Within r²SCAN+rVV10 and r²SCAN, Au₂Se₃O₁₀ (Cmc2₁) is found to have a phonon frequency ω of the mode with the highest Raman intensity of 528 cm^-1, a percentage share of the strongest Raman line in the spectrum's area of 22, a scattering efficiency of the most intense Raman band of 940 ×10⁻⁹ per cm per sr, a total Raman efficiency S_tot of 4200 ×10⁻⁹ per cm per sr and an orientationally averaged clamped-ion permittivity of 4.35. Within DFT (r2SCAN), calcium niobium oxynitride (Pmc2₁) is found to have a phonon frequency ω of the mode with the highest Raman intensity of 262 cm^-1, a percentage share of the strongest Raman line in the spectrum's area of 14, a scattering efficiency of the most intense Raman band of 2200 ×10⁻⁹ per cm per sr, a total Raman efficiency S_tot of 16000 ×10⁻⁹ per cm per sr and an orientationally averaged clamped-ion permittivity of 6.21. Within DFT (r2SCAN), praseodymium metaphosphate (C222₁) is found to have a phonon frequency ω of the mode with the highest Raman intensity of 1201 cm^-1, a percentage share of the strongest Raman line in the spectrum's area of 18, a scattering efficiency of the most intense Raman band of 39 ×10⁻⁹ per cm per sr, a total Raman efficiency S_tot of 210 ×10⁻⁹ per cm per sr and an orientationally averaged clamped-ion permittivity of 2.65. Within DFT (r2SCAN), Al₆Sr₂O₁₁ (Pnnm) is found to have a phonon frequency ω of the mode with the highest Raman intensity of 340 cm^-1, a percentage share of the strongest Raman line in the spectrum's area of 11, a scattering efficiency of the most intense Raman band of 6.4 ×10⁻⁹ per cm per sr, a total Raman efficiency S_tot of 58 ×10⁻⁹ per cm per sr and an orientationally averaged clamped-ion permittivity of 2.89. terbium formate (R3m) was studied in DFT (r2SCAN), where its phonon frequency ω of the mode with the highest Raman intensity equals 3063 cm^-1, its percentage share of the strongest Raman line in the spectrum's area equals 27, its scattering efficiency of the most intense Raman band equals 99 ×10⁻⁹ per cm per sr, its total Raman efficiency S_tot equals 370 ×10⁻⁹ per cm per sr and its orientationally averaged clamped-ion permittivity equals 2.97. CaHAsO₄·2H₂O (Cc) was studied in r²SCAN+rVV10 and r²SCAN, where its phonon frequency ω of the mode with the highest Raman intensity equals 3259 cm^-1, its percentage share of the strongest Raman line in the spectrum's area equals 11, its scattering efficiency of the most intense Raman band equals 43 ×10⁻⁹ per cm per sr, its total Raman efficiency S_tot equals 400 ×10⁻⁹ per cm per sr and its orientationally averaged clamped-ion permittivity equals 2.61. Within DFT (r2SCAN), NaCaAlF6 (P321) is found to have a phonon frequency ω of the mode with the highest Raman intensity of 551 cm^-1, a percentage share of the strongest Raman line in the spectrum's area of 40, a scattering efficiency of the most intense Raman band of 5.0 ×10⁻⁹ per cm per sr, a total Raman efficiency S_tot of 13 ×10⁻⁹ per cm per sr and an orientationally averaged clamped-ion permittivity of 1.91. Within DFT (r2SCAN), Al₄As₂O₉ (Pbam) is found to have a phonon frequency ω of the mode with the highest Raman intensity of 390 cm^-1, a percentage share of the strongest Raman line in the spectrum's area of 24, a scattering efficiency of the most intense Raman band of 130 ×10⁻⁹ per cm per sr, a total Raman efficiency S_tot of 550 ×10⁻⁹ per cm per sr and an orientationally averaged clamped-ion permittivity of 3.36. Within r²SCAN+rVV10 and r²SCAN, MgY₂Se₄ spinel is found to have a phonon frequency ω of the mode with the highest Raman intensity of 123 cm^-1, a percentage share of the strongest Raman line in the spectrum's area of 74, a scattering efficiency of the most intense Raman band of 280 ×10⁻⁹ per cm per sr, a total Raman efficiency S_tot of 370 ×10⁻⁹ per cm per sr and an orientationally averaged clamped-ion permittivity of 5.60. Sr₄LaO₁₀B₃ (Cm) was studied in DFT (r2SCAN), where its phonon frequency ω of the mode with the highest Raman intensity equals 307 cm^-1, its percentage share of the strongest Raman line in the spectrum's area equals 17, its scattering efficiency of the most intense Raman band equals 16 ×10⁻⁹ per cm per sr, its total Raman efficiency S_tot equals 97 ×10⁻⁹ per cm per sr and its orientationally averaged clamped-ion permittivity equals 3.00. ZrCaSi₂O₇ (C2) was studied in DFT (r2SCAN), where its phonon frequency ω of the mode with the highest Raman intensity equals 545 cm^-1, its percentage share of the strongest Raman line in the spectrum's area equals 13, its scattering efficiency of the most intense Raman band equals 17 ×10⁻⁹ per cm per sr, its total Raman efficiency S_tot equals 130 ×10⁻⁹ per cm per sr and its orientationally averaged clamped-ion permittivity equals 3.17. Within DFT (r2SCAN), Cd3BeS4 (I-42m) is found to have a phonon frequency ω of the mode with the highest Raman intensity of 320 cm^-1, a percentage share of the strongest Raman line in the spectrum's area of 32, a scattering efficiency of the most intense Raman band of 370 ×10⁻⁹ per cm per sr, a total Raman efficiency S_tot of 1100 ×10⁻⁹ per cm per sr and an orientationally averaged clamped-ion permittivity of 5.43. Within r²SCAN+rVV10 and r²SCAN, Bi₂Ca₂Ba (P-3m1) is found to have a phonon frequency ω of the mode with the highest Raman intensity of 76 cm^-1, a percentage share of the strongest Raman line in the spectrum's area of 60, a scattering efficiency of the most intense Raman band of 1500 ×10⁻⁹ per cm per sr, a total Raman efficiency S_tot of 2500 ×10⁻⁹ per cm per sr and an orientationally averaged clamped-ion permittivity of 7.83. MgGeS₃O₁₂ (R3c) was studied in DFT (r2SCAN), where its phonon frequency ω of the mode with the highest Raman intensity equals 665 cm^-1, its percentage share of the strongest Raman line in the spectrum's area equals 19, its scattering efficiency of the most intense Raman band equals 42 ×10⁻⁹ per cm per sr, its total Raman efficiency S_tot equals 220 ×10⁻⁹ per cm per sr and its orientationally averaged clamped-ion permittivity equals 2.51. Within DFT (r2SCAN), yttrium carbodiimide (C2/m) is found to have a phonon frequency ω of the mode with the highest Raman intensity of 242 cm^-1, a percentage share of the strongest Raman line in the spectrum's area of 18, a scattering efficiency of the most intense Raman band of 300 ×10⁻⁹ per cm per sr, a total Raman efficiency S_tot of 1600 ×10⁻⁹ per cm per sr and an orientationally averaged clamped-ion permittivity of 4.21. Within DFT (r2SCAN), melilite-type strontium magnesium disilicate is found to have a phonon frequency ω of the mode with the highest Raman intensity of 901 cm^-1, a percentage share of the strongest Raman line in the spectrum's area of 31, a scattering efficiency of the most intense Raman band of 23 ×10⁻⁹ per cm per sr, a total Raman efficiency S_tot of 72 ×10⁻⁹ per cm per sr and an orientationally averaged clamped-ion permittivity of 2.71. ZnAl10O16 (R3m) was studied in DFT (r2SCAN), where its phonon frequency ω of the mode with the highest Raman intensity equals 284 cm^-1, its percentage share of the strongest Raman line in the spectrum's area equals 18, its scattering efficiency of the most intense Raman band equals 5.1 ×10⁻⁹ per cm per sr, its total Raman efficiency S_tot equals 29 ×10⁻⁹ per cm per sr and its orientationally averaged clamped-ion permittivity equals 3.04. Measurements on MgSiO3 (Pbca) find an electronic permittivity of 2.66 (along c, 60 K, polarised infrared reflectance). high-pressure clinoenstatite (magnesium metasilicate) (C2/c) was studied in DFT (r2SCAN), where its phonon frequency ω of the mode with the highest Raman intensity equals 677 cm^-1, its percentage share of the strongest Raman line in the spectrum's area equals 24, its scattering efficiency of the most intense Raman band equals 17 ×10⁻⁹ per cm per sr, its total Raman efficiency S_tot equals 71 ×10⁻⁹ per cm per sr and its orientationally averaged clamped-ion permittivity equals 2.78. Within DFT (r2SCAN), TiBa₂OF₆ (Cc) is found to have a phonon frequency ω of the mode with the highest Raman intensity of 660 cm^-1, a percentage share of the strongest Raman line in the spectrum's area of 28, a scattering efficiency of the most intense Raman band of 270 ×10⁻⁹ per cm per sr, a total Raman efficiency S_tot of 970 ×10⁻⁹ per cm per sr and an orientationally averaged clamped-ion permittivity of 2.74. Ag2Al2TeS3 (C2) was studied in DFT (r2SCAN), where its phonon frequency ω of the mode with the highest Raman intensity equals 262 cm^-1, its percentage share of the strongest Raman line in the spectrum's area equals 40, its scattering efficiency of the most intense Raman band equals 740 ×10⁻⁹ per cm per sr, its total Raman efficiency S_tot equals 1900 ×10⁻⁹ per cm per sr and its orientationally averaged clamped-ion permittivity equals 5.89. Within DFT (r2SCAN), Bi₂Ba₂O₅ (P2₁/c) is found to have a phonon frequency ω of the mode with the highest Raman intensity of 596 cm^-1, a percentage share of the strongest Raman line in the spectrum's area of 24, a scattering efficiency of the most intense Raman band of 550 ×10⁻⁹ per cm per sr, a total Raman efficiency S_tot of 2300 ×10⁻⁹ per cm per sr and an orientationally averaged clamped-ion permittivity of 4.76. Within DFT (r2SCAN), Al₂Si₂O₇ (C2/c) is found to have a phonon frequency ω of the mode with the highest Raman intensity of 492 cm^-1, a percentage share of the strongest Raman line in the spectrum's area of 24, a scattering efficiency of the most intense Raman band of 13 ×10⁻⁹ per cm per sr, a total Raman efficiency S_tot of 54 ×10⁻⁹ per cm per sr and an orientationally averaged clamped-ion permittivity of 2.71. Within DFT (r2SCAN), ZnSr₂O₃ (Pnma) is found to have a phonon frequency ω of the mode with the highest Raman intensity of 530 cm^-1, a percentage share of the strongest Raman line in the spectrum's area of 11, a scattering efficiency of the most intense Raman band of 14 ×10⁻⁹ per cm per sr, a total Raman efficiency S_tot of 130 ×10⁻⁹ per cm per sr and an orientationally averaged clamped-ion permittivity of 3.77. Within DFT (r2SCAN), YScO2Te (P21/m) is found to have a phonon frequency ω of the mode with the highest Raman intensity of 93 cm^-1, a percentage share of the strongest Raman line in the spectrum's area of 16, a scattering efficiency of the most intense Raman band of 200 ×10⁻⁹ per cm per sr, a total Raman efficiency S_tot of 1200 ×10⁻⁹ per cm per sr and an orientationally averaged clamped-ion permittivity of 6.24. Ga₂BaSe₄ (Cccm) was studied in r²SCAN+rVV10 and r²SCAN, where its phonon frequency ω of the mode with the highest Raman intensity equals 199 cm^-1, its percentage share of the strongest Raman line in the spectrum's area equals 29, its scattering efficiency of the most intense Raman band equals 1400 ×10⁻⁹ per cm per sr, its total Raman efficiency S_tot equals 4900 ×10⁻⁹ per cm per sr and its orientationally averaged clamped-ion permittivity equals 5.50. As measured, Li2O (Fm-3m) has an electronic permittivity of 2.68 (infrared reflectivity). Li2O (Fm-3m) was studied in DFT (r2SCAN), where its phonon frequency ω of the mode with the highest Raman intensity equals 546 cm^-1, its percentage share of the strongest Raman line in the spectrum's area equals 100, its scattering efficiency of the most intense Raman band equals 25 ×10⁻⁹ per cm per sr, its total Raman efficiency S_tot equals 25 ×10⁻⁹ per cm per sr and its orientationally averaged clamped-ion permittivity equals 2.74. Within r²SCAN+rVV10 and r²SCAN, GaSeS (P1) is found to have a phonon frequency ω of the mode with the highest Raman intensity of 86 cm^-1, a percentage share of the strongest Raman line in the spectrum's area of 23, a scattering efficiency of the most intense Raman band of 5600 ×10⁻⁹ per cm per sr, a total Raman efficiency S_tot of 24000 ×10⁻⁹ per cm per sr and an orientationally averaged clamped-ion permittivity of 6.93. Li2ZnGeS4 (Pc) was studied in DFT (r2SCAN), where its phonon frequency ω of the mode with the highest Raman intensity equals 367 cm^-1, its percentage share of the strongest Raman line in the spectrum's area equals 18, its scattering efficiency of the most intense Raman band equals 230 ×10⁻⁹ per cm per sr, its total Raman efficiency S_tot equals 1200 ×10⁻⁹ per cm per sr and its orientationally averaged clamped-ion permittivity equals 4.58. Within DFT (r2SCAN), SrGa₂P₄O₁₄ (P-1) is found to have a phonon frequency ω of the mode with the highest Raman intensity of 1111 cm^-1, a percentage share of the strongest Raman line in the spectrum's area of 11, a scattering efficiency of the most intense Raman band of 17 ×10⁻⁹ per cm per sr, a total Raman efficiency S_tot of 160 ×10⁻⁹ per cm per sr and an orientationally averaged clamped-ion permittivity of 2.77. Experimentally, SiC (F-43m) has an electronic permittivity of 6.52 (3C). 3C-silicon carbide (F-43m) was studied in DFT (r2SCAN), where its phonon frequency ω of the mode with the highest Raman intensity equals 799 cm^-1, its percentage share of the strongest Raman line in the spectrum's area equals 100, its scattering efficiency of the most intense Raman band equals 91 ×10⁻⁹ per cm per sr, its total Raman efficiency S_tot equals 91 ×10⁻⁹ per cm per sr and its orientationally averaged clamped-ion permittivity equals 6.52. beta-silicon triboride was studied in DFT (r2SCAN), where its phonon frequency ω of the mode with the highest Raman intensity equals 189 cm^-1, its percentage share of the strongest Raman line in the spectrum's area equals 47, its scattering efficiency of the most intense Raman band equals 7300 ×10⁻⁹ per cm per sr, its total Raman efficiency S_tot equals 16000 ×10⁻⁹ per cm per sr and its orientationally averaged clamped-ion permittivity equals 10.35. AlGaSb₂ (P-4m2) was studied in r²SCAN+rVV10 and r²SCAN, where its phonon frequency ω of the mode with the highest Raman intensity equals 211 cm^-1, its percentage share of the strongest Raman line in the spectrum's area equals 41, its scattering efficiency of the most intense Raman band equals 4700 ×10⁻⁹ per cm per sr, its total Raman efficiency S_tot equals 11000 ×10⁻⁹ per cm per sr and its orientationally averaged clamped-ion permittivity equals 12.37.